Calculated properties

ScGa3Al4N8 (Cm) by MACE-MPA-0 (machine-learned potential) => formation energy -1.1 eV/atom
ReMoO5 (Cc) by MACE-MPA-0 (machine-learned potential) => shear modulus (Hill average) 53.46 GPa, Young's modulus (Hill average) 139.7 GPa
K2AuInI6 (P4/mmm), 6 GPa by PBE => change in volume -16.80 %
AgCu3O2 (R-3m) by PBE+U+D3(BJ) => volume 14 Å³/atom
MgFeO2 (R-3m) by PBE => density of states at the Fermi level 0.452 states/eV per atom, mean Fermi velocity 2.429 10⁵ m/s, spin polarisation near the Fermi level -100 %, largest spin moment on one atom 3.537 μB
WSiC2 (P3m1) by AM05 => density of states within about 0.2 eV of the Fermi level 0.387 states/eV per atom
MoZrN2 (P-6m2) by PBE => density 8.112 g/cm³, mean distance to the nearest neighbour 2.197 Å, lattice constant a 3.001 Å, mean distance from the Mo site to its 6 nearest neighbours 2.156 Å
trigonal Se (P3221), [11-20] axis strained by -2.25%, remaining dimensions unchanged by r2SCAN+D3(BJ) => mean distance to the nearest neighbour 2.385 Å, shortest distance from Se to its first shell of neighbours 2.384 Å, longest distance from Se to its first shell of neighbours 2.387 Å
B2 NbRu (Pm-3m) by r2SCAN => volume 16 Å³/atom; vs experiment: volume = 16.14 Å³/atom (diffraction)
Ta4CBr (P4mm) by vdW-DF-cx => calculated band gap 0.0 eV
ScN (P63mc), constrained to the InN lattice by LDA => elastic constant C33 135.4 GPa, elastic constant C44 59.98 GPa, Poisson's ratio (Hill average) 0.287, longitudinal speed of sound in a polycrystal 7.425 km/s, transverse speed of sound in a polycrystal 4.061 km/s, elastic Debye temperature 545.3 K; vs experiment: unstrained ScN (Fm-3m): Debye temperature = 721 K
WP (P63mc) by RPBE => density of states within about 0.2 eV of the Fermi level 0.664 states/eV per atom
ordered Na2S0.5Se0.5 (P4/mmm), biaxially strained by -2% in the (001) plane by LDA => volume 23 Å³/atom
RbF (Fm-3m), +2% uniaxial strain along [110], other dimensions held by LDA => static dielectric constant 6; vs experiment: unstrained RbF (NaCl structure, Fm-3m): static permittivity = 6.32 (200 K)
cubic HfO2 (Fm-3m) by PBEsol => volume 11 Å³/atom; vs experiment: volume = 11.15 Å³/atom (diffraction)
Al4P2AsSb (Cm), uniaxial strain ∥ [010]: -3% by PBE => mean electron effective mass 0.34 m_e
ordered In0.25Ga0.75P (P3m1), constrained to the InGa3As4 lattice by r2SCAN => mean electron effective mass 0.07 m_e
ordered Cd0.25Zn0.75O (Amm2) by HSE06@PBE => calculated band gap 1.9 eV; vs experiment: Cd0.25Zn0.75O (alloy, P63mc): band gap = 2.46 eV (film, near-band-edge luminescence)
Ta4NbMo3C4 (Pm) by LDA (remark: doubtful: it includes the strain energy of another functional's geometry) => formation energy -0.5 eV/atom
MnCo2Pd (P4mm) by LDA (remark: doubtful: it relaxed to a cell whose proportions differ from the given one's by over 8%) => volume 11 Å³/atom
2H-AgNiO2 (P63/mmc) by MACE-MPA-0 (machine-learned potential) => volume 12 Å³/atom; vs experiment: AgNiO2 (R-3m): volume = 11.45 Å³/atom (diffraction)
ThO2 (Fm-3m), biaxially strained by -2% in the (001) plane by PBEsol => lowest optical phonon at the zone centre (negative if imaginary) 303.7 cm⁻¹, mean electronic relative permittivity 4.910, long-wavelength refractive index (mean over directions) 2.216, birefringence (extraordinary less ordinary index) 0.038; vs experiment: unstrained ThO2 (Fm-3m): electronic permittivity = 4.3 (square of refractive index above lattice frequencies), refractive index = 2.07 (single crystal, at 589.3 nm)
In3NPAs (P3m1) by PET-OMat-S (machine-learned potential) => volume 24 Å³/atom
Ni3TlTe3 (P63/m) by SevenNet-l3i5 (machine-learned potential) => elastic constant C44 7.53 GPa, Poisson's ratio (Hill average) 0.384, longitudinal speed of sound in a polycrystal 2.372 km/s, transverse speed of sound in a polycrystal 1.028 km/s, elastic Debye temperature 121.2 K